Calculated properties

## CaMnS₃ (P6₃mc, No. 186), on the lattice of SrMnS3
DFT-LDA results
calculated energy gap: 0.00 eV

## MgCdZn₂O₄ (Amm2, No. 38)
DFT (PBEsol) results
average volume per atom: 13.5 Å³ per atom

## SrEu₂As₄ (Fdd2, No. 43)
PBE+U results
maximum local spin moment: 6.730 μ_B

## LiNbO3-type MgTiO3 (R3c)
SCAN results
remark: doubtful: it includes the strain energy of another functional's geometry
ΔHf: -3.31 eV per atom
observed: MgTiO3 (geikielite, R-3): formation enthalpy -1572.6 kJ/mol, or -3.2598 eV/atom (298.15 K)

## TiMoMn₂ (Fm-3m, No. 225)
PET-OMat-S (machine-learned potential) results
remark: without LO-TO splitting
top zone-centre optical mode: 274 cm^-1

## Pb₂HgSTe₂ (P3m1, No. 156)
DFT (PBEsol) results
remark: doubtful
conduction-band effective mass: 0.09 m₀

## Pb₂MnHgO₄ (P4/mmm, No. 123), at 7.5 GPa
HSE06 hybrid DFT results
calculated energy gap: 0.31 eV

## CoCl2, sheet
HSE06 hybrid DFT results
electron affinity (EA): 4.01 eV

## ZrCu (P4/nmm, No. 129)
DFT (PBEsol) results
average volume per atom: 16.9 Å³ per atom

## NbMoS3Se, sheet, +1.5% uniaxial strain along a shortest lattice vector
MACE-MPA-0 (machine-learned potential) results
strain energy: 1.933 meV per atom
uniaxial stress as force per unit width (positive for tension): 1.325 N/m

## Pb₂ZrNbO₆ (P4/mmm, No. 123), +1.5% uniaxial strain along [110]
DFT (PBE) results
DOS within ~0.2 eV of EF: 0.327 states/eV per atom

## ordered Sn₀.₅Ge₀.₅Se (R-3m, No. 166), +0.5% biaxial strain in the (0001) plane
PET-OMAD-S (machine-learned potential) results
average volume per atom: 23.9 Å³ per atom

## Sr₂ZrTiO₆ (I4/m, No. 87), +3.6% shear strain between [100] and [001]
DFT (PBEsol) results
average nearest-neighbour interatomic distance: 2.091 Å
min. O–1NN distance: 1.954 Å
longest center-to-vertex distance in the O coordination polyhedron: 2.089 Å

## platinum diarsenide (PtAs₂) (I4/mmm, No. 139)
PBE+D3(BJ) results
average volume per atom: 17.4 Å³ per atom
observed: PtAs2 (Pa-3): volume 17.70 Å³/atom (diffraction)

## NbW₂Mo (Pm, No. 6), +1.5% uniaxial strain along [100], other dimensions held
r2SCAN meta-GGA results
average nearest-neighbour interatomic distance: 2.761 Å
min. Mo–1NN distance: 2.760 Å
longest center-to-vertex distance in the Mo coordination polyhedron: 2.805 Å

## Mo₂CoS₄ (C2/m, No. 12), +1.5% biaxial strain in the (001) plane, other dimensions held
DFT (PBEsol) results
calculated energy gap: 0.00 eV

## CoCu (P3m1, No. 156), -1% biaxial strain in the (0001) plane
DFT (PBE) results
average volume per atom: 11.3 Å³ per atom

## rock-salt CdS (Fm-3m), started as Pmmn
PBE+D3(BJ) results
average volume per atom: 20.0 Å³ per atom
observed: CdS (F-43m): volume 24.81 Å³/atom (diffraction)

## SnBi₂Te₄ (I-4m2, No. 119), +1% uniaxial strain along [001]
rev-vdW-DF2 results
strain energy: 0.967 meV per atom
σ (uniaxial, tension positive): 0.806 GPa

## CsCl-type LaCd
DFT (PBEsol) results
mass density: 7.252 g cm⁻³
average nearest-neighbour interatomic distance: 3.344 Å
unit-cell parameter a: 3.861 Å
⟨d⟩ from the Cd site to its 8 NNs: 3.344 Å
observed: a = 3.904 Å (CsCl type, 298 K)

## lanthanum hexaboride (LaB₆) (Pm-3m, No. 221)
r2SCAN meta-GGA results
Poisson's ratio νH in the Hill approximation: 0.191
longitudinal sound velocity vl (polycrystalline): 8.806 km/s
polycrystalline transverse sound velocity: 5.440 km/s
θD from elastic constants: 823.0 K
observed: Poisson's ratio 0.2, Debye temperature 491 K (single crystal, overall value for both sublattices, single-crystal X-ray diffraction)

## α-Si3N4 (P31c)
DFT (PBE) results
calculated direct band gap: 4.749 eV
observed: optical gap 5.6 eV (powder, diffuse reflectance edge)

## hafnia (HfO₂), two-dimensional structure, -1.2% biaxial strain in its plane
DFT (PBE) results
minimum optical phonon frequency ω_min at the Γ point (imaginary modes negative): 292.4 cm^-1

## ordered In₀.₅Ga₀.₅S (P-3m1, No. 164)
PBE+D3(BJ) results
conduction-band effective mass: 0.17 m₀

## GeSiO4 (I41md)
DFT (PBEsol) results
unit-cell parameter a: 6.096 Å
lattice constant c: 5.576 Å
mass density: 5.280 g cm⁻³
average nearest-neighbour interatomic distance: 1.791 Å

## Ga2NP (P3m1), +1% biaxial strain in the (0001) plane
DFT (PBE) results
out-of-plane strain ε⊥ for the (0001) orientation: -0.430 %

## Ta3Ti2C5 (C2/m)
revTPSS results
calculated energy gap: 0.00 eV

## CoNiAl₂ (P2/m, No. 10)
DFT (PBEsol) results
net magnetic moment μ: 0.16 μB/atom

## BaPbPI (Pmm2, No. 25), at 1 GPa
DFT-LDA results
average volume per atom: 42.5 Å³ per atom

## TiSeTe, two-dimensional structure
HSE06 hybrid DFT results
electron affinity (EA): 5.06 eV

## Y2Sc3N5 (R-3m), +0.5% biaxial strain in the (0001) plane
DFT-LDA results
average volume per atom: 12.2 Å³ per atom

## GeZr₄O₁₀ (I4/mmm, No. 139), at 16 GPa
DFT (PBEsol) results
average volume per atom: 10.0 Å³ per atom